Simulation summary

Crystal; Space group; Theory; Energy of formation [eV per atom]; measured
CeIn3; Pm-3m, No. 221; r2SCANh; -0.6; formation enthalpy = -47.88 kcal/mol (AuCu3 type, 298 K, DTA)
double perovskite Ca2AlTaO6; -; PBE+D3; -3.2; -
pyrite-type RuS2; Pa-3; revPBE; -0.4; formation enthalpy = -206 kJ/mol, or -0.7117 eV/atom (298 K)
braunite Mn7SiO12; -; PBE+U; -2.2; formation enthalpy = -4260 kJ/mol (braunite, 298.15 K)
DyFeO3; Pnma; DFT-LDA; -2.8; formation enthalpy = -1379 kJ/mol (compiled experimental thermochemistry)
AlB2-type LuB2; P6/mmm, No. 191; B3LYP; -0.7; -
B2 ScCu; Pm-3m, No. 221; BLYP; -0.4; -
rutile IrO2; -; revPBE+D3; -0.6; formation enthalpy = -58 kcal/mol (298 K)